Computed values

zinc-blende GaAs [F-43m] by PBE+D3(BJ) → E_form -0.3 eV/atom; vs experiment: formation enthalpy = -17 kcal/mol (298 K)
ordered Hf0.5Ti0.5S2 [P-3m1], -2% equibiaxial strain in (0001) by optB88-vdW → E_strain 9.554 meV/atom, mean in-plane stress (negative in compression) -3.615 GPa
ordered CoNiSi0.75Ge0.25 [Pm] by DFT-PBEsol (remark: doubtful: it includes the strain energy of another functional's geometry) → E_form -0.5 eV/atom
TaCrC2 [P-6m2], P = 10 GPa by CHGNet 0.3.0 (machine-learned potential) → V/N 11 Å3/atom
calcium zirconium oxide [Pm-3m], lattice parameters set to CaTiO3 values by GW (G₀W₀@PBE) → calculated minimum vertical band gap 5.357 eV
CrSi2 [P6422], +1.2% uniaxial strain along [0001] by DFT-r2SCAN → calculated Eg 0.6 eV; vs experiment: unstrained CrSi2 (P6222): band gap = 0.34 eV (300 K, bulk sample)
beta-gallium(III) nitride by SevenNet-l3i5 (machine-learned potential) → E_form -0.5 eV/atom; vs experiment: GaN (P63mc): formation enthalpy = -160 kJ/mol
cobalt [Fm-3m] by PW91 → density of electronic states g(E) within roughly 0.2 eV on either side of the Fermi level 1.146 states/eV per atom, mean magnitude of the group velocity on the Fermi surface 3.742 10⁵ m/s, spin polarization ratio near the Fermi energy -73.91 %, maximum spin magnetic moment on a single atom 1.659 μ_B; vs experiment: Co (cubic close-packed (fcc), nanocrystalline, Fm-3m): ordered moment = 1.8 μB (film, 21.6 nm, for Co, 300 K, SQUID magnetometry)
ordered YGa0.5In0.5N2 [R3m], lattice parameters set to Y2ScInN4 values by DFT-PBEsol (remark: without LO-TO splitting) → highest Γ-point phonon frequency 566 cm-1
sodium disilicate [P4/mmm], -0.5% equibiaxial strain in (100) by DFT-r2SCAN → V/N 10 Å3/atom; vs experiment: unstrained Na2Si2O5 (P21/c): volume = 12.80 Å³/atom (diffraction)
Ca2PbSnF8 [P4mm] by PBE+D3(BJ) → E_form -3.0 eV/atom
ordered In0.5Ga0.5Se0.5S0.5 [P3m1] by GW (G₀W₀@PBE) → calculated minimum vertical band gap 1.353 eV